{"compound": "CLa48Ni15", "space_group": "Cm, No. 8", "system": "spin polarization neglected", "method": "DFT (r2SCAN)", "mean atomic volume [Å^3/atom]": 30.3}
{"compound": "LaNiZn", "space_group": "Pnma", "system": "(101) surface, no spin", "method": "DFT (r2SCAN)", "work function φ [eV]": 2.74}
{"compound": "S4ScTa2", "space_group": "P21/m, No. 11", "method": "DFT (r2SCAN)", "shear elastic modulus [GPa]": 52, "modulus of elasticity [GPa]": 130}
{"compound": "Al4As4TeZn", "space_group": "I-4, No. 82", "method": "DFT (r2SCAN)", "shear elastic modulus [GPa]": 39, "modulus of elasticity [GPa]": 98}
{"compound": "Ba2MoO6Sc", "space_group": "I4/mmm, No. 139", "method": "r²SCAN+U", "crystal density [g/cm³]": 6.16, "formation energy with respect to competing phases [meV atom⁻¹]": -5}
{"compound": "BiO2Y2", "space_group": "Cmce, No. 64", "system": "(3 1 1)-oriented surface", "method": "DFT (r2SCAN)", "surface energy γ [J m⁻²]": 0.92}
{"compound": "CuLaNi", "space_group": "Pnma, No. 62", "method": "DFT (r2SCAN)", "shear elastic modulus [GPa]": 22, "modulus of elasticity [GPa]": 60}
{"compound": "Sc6InGa", "space_group": "Fm-3m", "method": "DFT (r2SCAN)", "shear elastic modulus [GPa]": 44, "modulus of elasticity [GPa]": 109}
{"compound": "RuSSb", "space_group": "Pbca, No. 61", "method": "DFT (r2SCAN)", "clamped-ion permittivity ε_∞ computed with the r2SCAN functional": 18.15}
{"compound": "Ga3AlO6", "space_group": "Pna21", "method": "DFT (r2SCAN)", "bulk elastic modulus [GPa]": 208}
{"compound": "Al6Lu5O18Sc", "space_group": "Pmc21, No. 26", "method": "DFT (r2SCAN)", "shear elastic modulus [GPa]": 128, "modulus of elasticity [GPa]": 322}
{"compound": "SSe5", "space_group": "C2, No. 5", "method": "DFT (r2SCAN)", "mean atomic volume [Å^3/atom]": 28.9}
{"compound": "AsGa3S3", "space_group": "P2221, No. 17", "method": "r²SCAN+rVV10", "mean atomic volume [Å^3/atom]": 21.7}
{"compound": "Be7Cu16Ge8PbTe32", "space_group": "P1, No. 1", "method": "HSEsol", "crystal density [g/cm³]": 6.04}
{"compound": "Tc9Al8Ge10", "space_group": "I4mm", "method": "DFT (PBEsol)", "net spin moment [Bohr magnetons per atom]": 0.00}
{"compound": "AgAsBa2Se", "space_group": "P63/mmc, No. 194", "system": "(10-13)-oriented surface", "method": "r²SCAN+rVV10", "surface energy γ [J m⁻²]": 0.80}
{"compound": "B3Ba5BrO9", "space_group": "P63, No. 173", "method": "an estimate of Ce³⁺'s light (r²SCAN+U ΔSCF and a learned potential's force constants, scaled to measurement)", "est. Ce(III) 5d-to-4f transition energy in emission [eV]": 2.37}
{"compound": "Mg2ZnBeTe4", "space_group": "Pc", "method": "r²SCAN+rVV10", "mean atomic volume [Å^3/atom]": 29.1}
{"compound": "BrFeN70W4", "space_group": "P1, No. 1", "method": "hybrid DFT (HSE06)", "theoretical energy band gap [eV]": 0.49}
{"compound": "Ag2HgGeSe2S2", "space_group": "C2", "method": "DFT (r2SCAN)", "net spin moment [Bohr magnetons per atom]": 0.00}
{"compound": "Ag5GaPt3", "space_group": "P-3m1, No. 164", "system": "(0001)-oriented surface, sites: 1", "method": "RPA, on RPBE's structures", "E_ads(O) from the RPA [eV]": 2.02, "RPA adsorption energy of OH [eV]": 0.61, "E_ads(O) − E_ads(OH) (RPA) [eV]": 1.41}
{"compound": "N2TiZr", "space_group": "P63/mmc, No. 194", "method": "DFT (r2SCAN)", "crystal density [g/cm³]": 6.46, "formation energy with respect to competing phases [meV atom⁻¹]": 53, "E_coh per atom [eV per atom]": 6.88, "N(E_F) [per eV per atom]": 0.23}
{"compound": "9R-silicon", "method": "DFT (r2SCAN)", "mean atomic volume [Å^3/atom]": 20.2, "expt.": "Si (Fd-3m): volume = 20.02 Å³/atom (298 K, diffraction)"}
{"compound": "CsNb16Si4Te16", "space_group": "P4/m, No. 83", "method": "r²SCAN+rVV10", "shear elastic modulus [GPa]": 14, "modulus of elasticity [GPa]": 37}